r2SCAN gives Lu2Sc4WN8 (Imm2, No. 44) an average volume per atom of 12.4 A^3/atom. r2SCAN gives Ca2NiTeO6 (P21/c) an average volume per atom of 11.6 A^3/atom. r2SCAN predicts that La2NSeF (P21/m, No. 11) has an average volume per atom of 22.1 A^3/atom. r2SCAN predicts that FeRuAl2 (Fm-3m, No. 225) has an average volume per atom of 12.9 A^3/atom. r2SCAN predicts that Cs3RbSc12Hf8N24 (P-3m1, No. 164) has an average volume per atom of 13.2 A^3/atom. r2SCAN gives SrSiO3 (C2/c, No. 15) an average volume per atom of 13.8 A^3/atom. r2SCAN predicts that TaMnSi4 (P4/mmm, No. 123) has an average volume per atom of 13.2 A^3/atom. r2SCAN+rVV10 gives K2NbSe2 (R3m, No. 160) an average volume per atom of 28.0 A^3/atom. r2SCAN+D4 gives Bi4AuTe3 (R-3m) an average volume per atom of 32.8 A^3/atom. HSE06 predicts that AuTi6O12Cl (C2/c, No. 15) has an average volume per atom of 19.0 A^3/atom. r2SCAN gives NaSr4SiS4 (Pban, No. 50) an average volume per atom of 26.9 A^3/atom. r2SCAN+rVV10 gives Ta4HgSe (P4mm, No. 99) an average volume per atom of 19.1 A^3/atom. r2SCAN gives Pd2InSe (Fm-3m, No. 225) an average volume per atom of 17.5 A^3/atom. r2SCAN gives TiRuIrGa (F-43m) an average volume per atom of 14.0 A^3/atom. r2SCAN gives Ga2S3 (I4cm, No. 108) an average volume per atom of 24.4 A^3/atom. In the lab, Ga2S3 (Cc) shows a volume of 21.34 Å³/atom (294 K, diffraction). r2SCAN gives Mg3Ag (P63/mmc, No. 194) an average volume per atom of 19.8 A^3/atom. r2SCAN predicts that LuAg3O6 (P3121) has an average volume per atom of 13.2 A^3/atom. r2SCAN predicts that Ir has an average volume per atom of 14.2 A^3/atom. In the lab, it shows a volume of 14.15 Å³/atom (diffraction). PBEsol predicts that CdSn4Te (P-3m1) has an average volume per atom of 34.9 A^3/atom. r2SCAN gives Ca3(AsO4)2 (R-3m, No. 166) an average volume per atom of 12.5 A^3/atom. r2SCAN+rVV10 gives HgZn7S8 (P3m1, No. 156) an average volume per atom of 20.1 A^3/atom. r2SCAN gives MgScHf2N4 (Pmma, No. 51) an average volume per atom of 11.3 A^3/atom. r2SCAN gives Ta6Ni16Ge7C (Fm-3m, No. 225) an average volume per atom of 12.1 A^3/atom. r2SCANh gives KBa2Nb2MoO9 (P-3m1, No. 164) an average volume per atom of 13.4 A^3/atom.